{"formula": "VWS₄", "case": "free-standing 2D crystal, +0.8% biaxial strain in its plane", "xc": "SevenNet-0 (machine-learned potential)", "E(ε) − E(0) [meV per atom]": 1.691, "avg. in-plane σ2D (tension > 0) [N/m]": 1.157}
{"formula": "SnTe", "sg": "Fm-3m, #225", "case": "on the lattice of GeTe", "xc": "GGA-PBE", "remark": "doubtful", "density of states within about 0.2 eV of the Fermi energy [states/eV per atom]": 0.040}
{"formula": "chalcopyrite ZnSiAs2", "sg": "I-42d", "xc": "GGA-PBE", "remark": "doubtful", "mean electronic dielectric constant ε∞": 13.30, "direction-averaged n(0)": 3.646, "experiment": "electronic permittivity 10.308 (in the basal plane), refractive index 3.19 (chalcopyrite, at 10600 nm)"}
{"formula": "CuNiHf₂", "sg": "Amm2, #38", "case": "-0.8% biaxial strain in the (010) plane", "xc": "GGA-PBEsol", "maximum first-shell Hf–neighbour separation r_max [Å]": 2.721}
{"formula": "Ge4SSe2Te", "sg": "Pm", "case": "-2% biaxial strain in the (001) plane", "xc": "DFT-LDA", "calculated direct band gap [eV]": 0.574}
{"formula": "AlNiCo", "sg": "F-43m, #216", "xc": "SevenNet-0 (machine-learned potential)", "ΔEf [eV atom⁻¹]": -0.01}
{"formula": "RuW₃CN₃", "sg": "P3m1, #156", "xc": "r2SCAN+rVV10", "ΔEf [eV atom⁻¹]": -0.06}
{"formula": "Cu3Au-type ZnPt₃", "case": "+2% uniaxial strain along [001]", "xc": "MACE-MPA-0 (machine-learned potential)", "volume per atom [Å^3/atom]": 15.2, "experiment": "unstrained ZnPt3 (Pm-3m): volume 14.75 Å³/atom (diffraction)"}
{"formula": "Hf3Cu4Ge2", "sg": "P-62m", "case": "+3.6% uniaxial strain along [11-20]", "xc": "LAK", "density of states within about 0.2 eV of the Fermi energy [states/eV per atom]": 0.343}
{"formula": "ScTe2Sb3Se", "sg": "R3m", "case": "-3% biaxial strain in the (10-10) plane", "xc": "GGA-PBE", "volume per atom [Å^3/atom]": 28.7}
{"formula": "Ti₃SrBa₂O₉", "sg": "Amm2, #38", "case": "-2.25% uniaxial strain along [100]", "xc": "r²SCAN", "lattice constant a [Å]": 3.866, "cell length b [Å]": 17.07, "unit-cell parameter c [Å]": 5.724, "crystallographic density Dx [g/cm3]": 5.713, "mean nearest-neighbour (NN) spacing [Å]": 2.057, "distance from strontium to the closest atom in its first coordination shell [Å]": 2.679}
{"formula": "marcasite-type RuAs₂", "sg": "Pnnm, #58", "xc": "MACE-MPA-0+D3(BJ) (machine-learned potential)", "G_VRH [GPa]": 113.8, "E_Hill [GPa]": 283.3, "Voigt-Reuss-Hill Poisson ratio ν_VRH": 0.245, "polycrystalline longitudinal sound velocity [km/s]": 6.344, "transverse acoustic velocity vT in polycrystalline form [km/s]": 3.687, "θD^el [K]": 477.5}
{"formula": "PtSnS₂Se₂", "case": "free-standing 2D crystal, +2% uniaxial strain in its plane, at right angles to a shortest lattice vector, other dimensions held", "xc": "r²SCAN", "calculated band gap [eV]": 1.13}
{"formula": "ordered Hf₀.₅Zr₀.₅S₂", "sg": "P-3m1, #164", "case": "+3% biaxial strain in the (0001) plane", "xc": "PBE+D3(BJ)", "lowest ω_opt(Γ) (< 0 if imaginary) [cm⁻¹]": 28.00}
{"formula": "HfWO5", "sg": "Cm", "case": "+1% biaxial strain in the (100) plane", "xc": "GGA-PBEsol", "E(ε) − E(0) [meV per atom]": 2.241, "mean in-plane normal stress in the tension-positive convention [GPa]": 2.746}
{"formula": "Hf₂SnBaO₆", "sg": "Pmm2, #25", "case": "+1.6% biaxial strain in the (001) plane", "xc": "r²SCAN", "remark": "doubtful", "electron effective mass [m_e]": 0.94}
{"formula": "NbTi₃Si₈", "sg": "Cm, #8", "xc": "r²SCAN", "volume per atom [Å^3/atom]": 14.3}
{"formula": "BaPbTi2O6", "sg": "Amm2", "case": "at 3 GPa", "xc": "PBEsol+U", "electron effective mass [m_e]": 0.74}
{"formula": "Fe₄V₂YSi₆", "sg": "Cmcm, #63", "xc": "GGA-PBE", "net spin moment [μB per atom]": 0.00}
{"formula": "Y₂CN", "sg": "R-3m, #166", "xc": "PET-OMat-S (machine-learned potential)", "volume per atom [Å^3/atom]": 15.6}
{"formula": "ordered Ga₀.₅Al₁.₅O₃", "sg": "R-3, #148", "case": "R-3 order with 12% unlike pairs", "xc": "PBEsol+D3", "remark": "doubtful: it includes the strain energy of another functional's geometry", "ΔEf [eV atom⁻¹]": -2.84}
{"formula": "Ni₂RuGe", "sg": "Fm-3m, #225", "xc": "MS2", "density of states within about 0.2 eV of the Fermi energy [states/eV per atom]": 0.947, "Fermi velocity averaged over the Fermi surface [10⁵ m/s]": 2.173}
{"formula": "MnP-type FeAs", "sg": "Pnma, #62", "case": "at 20 GPa", "xc": "GGA-PBE", "lattice constant a [Å]": 5.324, "cell length b [Å]": 3.124, "unit-cell parameter c [Å]": 5.855, "crystallographic density Dx [g/cm3]": 8.918, "mean nearest-neighbour (NN) spacing [Å]": 2.275, "distance from iron to the closest atom in its first coordination shell [Å]": 2.275, "experiment": "FeAs (MnP-type (B31) orthorhombic, Pnma): a = 5.456, c = 6.031 Å (4 K, Pnma setting, neutron powder diffraction, on the paper's own axes); FeAs (Pnma) at ambient pressure: density 7.83 g/cm³"}
{"formula": "Al₂IrCo", "sg": "P4/mmm, #123", "xc": "PET-OMat-S (machine-learned potential)", "ΔEf [eV atom⁻¹]": -0.78}